First-principles data

With HSE06+D3, we obtain for In2Ag2Te3S [C2, monoclinic] a computed smallest direct gap of 1.18 eV, a computed band gap with SOC of 1.02 eV, a density of 5.98 g cm⁻³ and an E_hull (compound itself excluded from the hull) of 25 meV/atom.

With HSE06, we obtain for Sn2O3 (ditin trioxide) [R-3, rhombohedral] a computed smallest direct gap of 3.47 eV.

In experiments on CaLu2O4 (Pnma), the density is 8.09 g/cm³ (CaFe2O4 type, single crystal, X-ray diffraction). Calculations on CaLu2O4 (calcium lutetium oxide) [Pnma, orthorhombic] with HSE06 yield a computed smallest direct gap of 5.38 eV, a density of 8.11 g cm⁻³ and an E_hull (compound itself excluded from the hull) of 45 meV/atom.

With HSE06, we obtain for KLaTe2 (potassium lanthanum telluride) [R-3m, rhombohedral] a computed smallest direct gap of 2.85 eV and a computed band gap with SOC of 1.96 eV.

With HSE06, we obtain for Mg2ZnTe3 [Cc] a computed smallest direct gap of 2.87 eV and a computed band gap with SOC of 2.58 eV.

Calculations on BaCaGa4O8 (barium calcium gallium oxide) [Imm2, orthorhombic] with HSE06 yield a computed smallest direct gap of 4.92 eV, a computed band gap with SOC of 4.91 eV, a density of 4.93 g cm⁻³ and an E_hull (compound itself excluded from the hull) of -8 meV/atom.

Calculations on Ba2TbNbO6 (barium terbium niobium oxide) [I4/m, tetragonal] with HSE06 (remark: 4f levels left out) yield a computed smallest direct gap of 4.60 eV.

In experiments on BiBr (C2/m), the band gap is 0.26 eV (4.2 K, scanning tunnelling spectroscopy away from step edges). Calculations on α-bismuth(I) bromide with HSE06 yield a computed smallest direct gap of 1.01 eV and a computed band gap with SOC of 0.00 eV.